Fe1 Ga1 Ir2 Pd1 Ti2 Zn1 (space group #24), -1.2% uniaxial strain along [100] / SevenNet-l3i5 (machine-learned potential) (remark: doubtful: it relaxed to a cell whose proportions differ from the given one's by over 8%) / mean atomic volume 14.2 Å³ per atom
Fe6 Ga1 Ge1 (space group #123) / DFT (r2SCAN) / mean atomic volume 12.1 Å³ per atom
Cu1 In3 Zr4 (space group #123) / DFT (PBEsol) / mean atomic volume 20.1 Å³ per atom
Co3 Fe1 Sc2 (space group #166), -1.6% biaxial strain in the (0001) plane / DFT (LDA) (remark: doubtful) / mean atomic volume 12.3 Å³ per atom
Ti6IrBi (space group Pm-3), at 3 GPa / hybrid DFT (HSE06) / mean atomic volume 16.5 Å³ per atom
Fe4 Pd1 Pt1 (space group #216) / MACE-MPA-0 (machine-learned potential) / mean atomic volume 13.1 Å³ per atom
Ge1 S2 (space group #72) / PET-OMat-S (machine-learned potential) (remark: doubtful: it relaxed to a cell whose proportions differ from the given one's by over 8%) / mean atomic volume 34.6 Å³ per atom [lab value: Ge1 S2 (I-42d): volume = 22.88 Å³/atom (diffraction)]
ordered Hf0.125Zr0.875 (space group #71), -1.2% biaxial strain in the (100) plane / DFT (r2SCAN) / mean atomic volume 22.7 Å³ per atom
CaMgHg2Zn3S7 (space group Cm), at 0.5 GPa / PET-MAD-S 1.6 (machine-learned potential) / mean atomic volume 23.0 Å³ per atom
Hf1 Pd1 Si1 (space group #62), +1.5% biaxial strain in the (001) plane / DFT (r2SCAN) / mean atomic volume 16.3 Å³ per atom [lab value: unstrained Hf1 Pd1 Si1 (Pnma): volume = 16.05 Å³/atom (diffraction)]
Be4 Cd2 Se3 Te3 (space group #156), +0.8% biaxial strain in the (0001) plane / DFT (r2SCAN) / mean atomic volume 24.0 Å³ per atom
Be2 Hg1 Se3 (space group #9) / PET-OMAD-S+D3(BJ) (machine-learned potential) / mean atomic volume 19.4 Å³ per atom
TiPdGe (space group Pnma) / DFT (PBEsol) / mean atomic volume 15.2 Å³ per atom [lab value: TiPdGe (P-62m): volume = 15.52 Å³/atom (293 K, diffraction)]
Li2 Mg1 Si1 Te4 (space group #121) / DFT (r2SCAN) / mean atomic volume 30.4 Å³ per atom
Hf1 P2 Sc1 (space group #123) / OFR2 / mean atomic volume 17.9 Å³ per atom
Zr5Ge3 (space group P63/mcm), +1% biaxial strain in the (0001) plane / PET-MAD-S 1.6 (machine-learned potential) / mean atomic volume 20.2 Å³ per atom
C28H32CdO9 (space group C2) / r²SCAN+D3(BJ) (remark: doubtful: the cell isn't fully relaxed) / mean atomic volume 9.1 Å³ per atom [lab value: volume = 9.73 Å³/atom (295 K, diffraction)]
Ag1 Cd1 Pd2 (space group #225) / PET-OMat-S (machine-learned potential) / mean atomic volume 17.0 Å³ per atom
Ba2La2O5 (space group P4/mmm) / DFT (LDA) / mean atomic volume 19.6 Å³ per atom
high quartz (SiO2), -0.8% uniaxial strain along [0001] / DFT (r2SCAN) / mean atomic volume 13.7 Å³ per atom [lab value: unstrained SiO2 (P6222): volume = 13.23 Å³/atom (diffraction)]
Cu3Au-type TiIr3, at 6 GPa / TPSS / mean atomic volume 14.1 Å³ per atom [lab value: TiIr3 (Pm-3m) at ambient pressure: volume = 14.36 Å³/atom (diffraction)]
BaCa3Au6Cu2 (space group R3m) / hybrid DFT (HSE06) / mean atomic volume 21.6 Å³ per atom
Ga2 Hf6 Pd1 (space group #189) / mBEEF / mean atomic volume 19.2 Å³ per atom
Al1 Fe1 Ru2 (space group #225), +1.6% biaxial strain in the (110) plane / DFT (r2SCAN) (remark: not the ground state) / mean atomic volume 13.4 Å³ per atom
Mg1 S6 Se1 Zn6 (space group #160), at 1.5 GPa / DFT (r2SCAN) / mean atomic volume 20.0 Å³ per atom
cubic perovskite LaAlO3, -2% biaxial strain in the (001) plane / PBEsol+D3(BJ) / mean atomic volume 10.3 Å³ per atom [lab value: unstrained LaAlO3 (Pm-3m): volume = 11.11 Å³/atom (diffraction)]
Cu3PO4 (space group P-43m) / DFT (r2SCAN) / mean atomic volume 11.2 Å³ per atom
In1 O4 Os1 (space group #14) / MACE-MPA-0 (machine-learned potential) / mean atomic volume 12.2 Å³ per atom
In2 Mg1 (space group #139) / hybrid DFT (HSE06) / mean atomic volume 24.4 Å³ per atom
Ag2 S3 Se1 Sn1 Sr1 (space group #1), -1.5% uniaxial strain along [010] / hybrid DFT (HSE06) / mean atomic volume 25.0 Å³ per atom
In1 Ni2 Pt1 (space group #119) / MS-PBEl / mean atomic volume 13.9 Å³ per atom
Nb2Pd (space group Fmmm) / DFT (r2SCAN) / mean atomic volume 16.8 Å³ per atom